DFT results

| Formula | Space group | System | Theory | Result | experimental value |
|---|---|---|---|---|---|
| Li2Y2Zr5N8 | P-3m1 | - | r2SCAN | heat of formation -1.7 eV per atom | - |
| 4H-strontium manganite | P63/mmc, No. 194 | - | r2SCAN+U | largest site-resolved magnetic moment 2.51 μ_B; saturation magnetization 0.00 T; energy of the lowest non-ferromagnetic order relative to the ferromagnetic state -71 meV per magnetic atom | SrMnO3 (Pm-3m): ordered moment = 2.6 μB (for Mn, 77 K, neutron diffraction) |
| NiCu8Ge3 (nickel copper germanide) | P63, No. 173 | - | r2SCAN | G 46 GPa; elastic modulus (E) 123 GPa | - |
| Ba4IrO7 | P-1 | - | r2SCAN | density 6.50 g/cc; cohesive energy E_c 5.24 eV per atom | - |
| AlMn10Si9N20 | I-4, No. 82 | neutral N vacancy defect (VN), nitrogen chemical potential at its upper limit | r2SCAN | E_form 2.9 eV | - |
| Dy5Ga3O12 (dysprosium gallium oxide) | Ia-3d, No. 230 | - | r2SCAN | ⟨γ⟩_Wulff 1.47 J m⁻²; Wulff shape flatness 1; elongation of the crystal's equilibrium form 1; energy of formation for a particle 5 nanometres in size -3.086 eV per atom | - |
| Sb2TeSe2 | P21/c, No. 14 | - | r2SCAN+rVV10 | volume 30 Å^3/atom | Sb2TeSe2 (R3m): volume = 28.79 Å³/atom (diffraction) |
| MgHo2GeO6 | Pca21, No. 29 | - | HSE06 | volume 12 Å^3/atom | - |
| LaNi3Ge3 (lanthanum nickel germanide) | C2/m, No. 12 | - | r2SCAN | calculated E_g 0.0 eV | - |
| CuAl2O3(OH) | Pmn21 | - | r2SCAN+D4 | G 79 GPa; elastic modulus (E) 204 GPa | - |
| RhIrB2 (rhodium iridium boride) | P-6m2, No. 187 | - | r2SCAN | net magnetization 0.0 μB per atom | - |
| ScTa2O5N | P21/c | - | HSE06 | heat of formation -2.9 eV per atom | - |
| TiNiCu | I4mm | - | RPA on RPBE's orbitals, for r2SCAN's lowest face | surface energy γ (RPA) 2.18 J m⁻² | - |
| HgPt4Te3 (mercury platinum telluride) | R-3m, No. 166 | - | r2SCAN | net magnetization 0.0 μB per atom | - |
| CdAl2O4 | R3m | - | r2SCAN | density 5.05 g/cc; cohesive energy E_c 5.44 eV per atom | - |
| Hf4N5 (hafnium nitride) | C2/m, No. 12 | - | r2SCAN | volume 13 Å^3/atom | - |